Computed values

Au$_{2}$LiSb$_{2}$ (I4/mmm) by r²SCAN+SOC → calculated band gap 0.00 eV
SnO$_{2}$ (R32) by DFT-PBE → calculated smallest direct gap 2.026 eV; vs measured: SnO2 (tetragonal, P42/mnm): band gap 3.6 eV
K2CaC2O6 (R-3m), -2% biaxial strain in the (10-10) plane by DFT (LDA) → energy relative to the unstrained cell 3.908 meV/atom, mean in-plane stress, positive in tension -2.492 GPa
AuLiSb (P4$_{2}$/mmc) by DFT (LDA) → volume 21.0 Å³/atom
Ta$_{2}$HfSi$_{6}$ (C222), +1.6% biaxial strain in the (010) plane by PET-OMat-S (machine-learned potential) → energy relative to the unstrained cell 9.158 meV/atom, mean in-plane stress, positive in tension 5.884 GPa
Al$_{10}$WNb (P312), +1% biaxial strain in the (0001) plane by MACE-MPA-0 (machine-learned potential) → energy relative to the unstrained cell 2.573 meV/atom, mean in-plane stress, positive in tension 2.607 GPa
CoBa$_{2}$Se$_{2}$O$_{6}$Cl$_{2}$ (Pnnm), -1.5% uniaxial strain along [010], other dimensions held by DFT-PBEsol → net moment 0.23 μB/atom
MgCuO2 (Pmn21) by DFT-r2SCAN (remark: doubtful: it includes the strain energy of another functional's geometry) → energy of formation -1.64 eV/atom
GaAlO$_{3}$ (R3c) by WC → calculated smallest direct gap 3.967 eV; vs measured: GaAlO3 (alloy, R-3c): band gap 6.45 eV (film, XPS energy-loss onset)
Ge$_{3}$Si$_{3}$N$_{8}$ (Pm), -1.5% biaxial strain in the (100) plane, other dimensions held by SevenNet-l3i5 (machine-learned potential) → energy relative to the unstrained cell 7.611 meV/atom, mean in-plane stress, positive in tension -7.176 GPa
Al$_{4}$ZnPt (I422), -1.6% uniaxial strain along [001] by DFT (LDA) → density of states within about 0.2 eV of the Fermi level 0.342 states/eV per atom, energy relative to the unstrained cell 2.379 meV/atom, uniaxial stress, positive in tension -3.179 GPa
Ag3Cu3Sn2 (Pmm2) by DFT-PBEsol → volume 16.1 Å³/atom